PET-OMat-S (machine-learned potential) gives Co<sub>2</sub>La<sub>3</sub>Zn<sub>2</sub> (space group C2/m) a V/N of 23.4 Å³ per atom. SevenNet-0 (machine-learned potential) predicts that AlMo<sub>8</sub> (space group C2/m) has a V/N of 15.9 Å³ per atom. PET-OMat-S (machine-learned potential) gives Mg<sub>5</sub>Se<sub>4</sub>SnTe<sub>2</sub> (space group P3m1) a V/N of 31.1 Å³ per atom. GFN1-xTB (tight binding) gives PtS<sub>6</sub>Se<sub>2</sub>Zr<sub>3</sub> (space group R-3m) (uniaxial [0001] strain of +1.6%) a V/N of 22.8 Å³ per atom. PET-OMAD-S (machine-learned potential) gives Cu<sub>2</sub>P<sub>4</sub>SiSn (space group Ama2) a V/N of 19.0 Å³ per atom. PBEsol gives O<sub>4</sub>ScW (space group Cmmm) a V/N of 11.5 Å³ per atom. Stillinger-Weber (force field) gives Hg<sub>5</sub>S<sub>4</sub>SeTeZn (space group Pm) (at 1 gigapascals) a V/N of 25.6 Å³ per atom. r2SCAN predicts that CuLaPdZn (space group R3m) (-0.5% biaxial strain parallel to (0001)) has a V/N of 20.0 Å³ per atom. Experimentally, C3H12GaN (R3m) has a volume of 9.78 Å³/atom (150 K, diffraction). r2SCAN+D3(BJ) gives C<sub>3</sub>H<sub>12</sub>GaN (space group R3m) a V/N of 9.2 Å³ per atom. rVV10 gives BrClSc<sub>2</sub>Te<sub>2</sub> (space group Cm) a V/N of 33.5 Å³ per atom. In the lab, SeY (Fm-3m) at ambient pressure shows a volume of 23.19 Å³/atom (diffraction). WC gives rock-salt SeY (at 4.5 gigapascals) a V/N of 22.0 Å³ per atom. PBEsol gives AuF<sub>6</sub>Zr (space group Fm-3m) a V/N of 19.2 Å³ per atom. Experiment gives C14H4S12 (P-1) a volume of 15.67 Å³/atom (292 K, diffraction). rVV10 predicts that C<sub>14</sub>H<sub>4</sub>S<sub>12</sub> (space group P-1) has a V/N of 15.2 Å³ per atom. PBEsol gives Co<sub>2</sub>CuFeGe<sub>8</sub>La<sub>4</sub> (space group Cm) (-4.5% biaxial strain parallel to (001)) a V/N of 17.9 Å³ per atom. MACE-MPA-0 (machine-learned potential) predicts that La<sub>2</sub>MgO<sub>6</sub>Si (space group R-3) has a V/N of 11.3 Å³ per atom. PET-OMat-S (machine-learned potential) predicts that NbZn4 (space group R-3m) has a V/N of 15.9 Å³ per atom.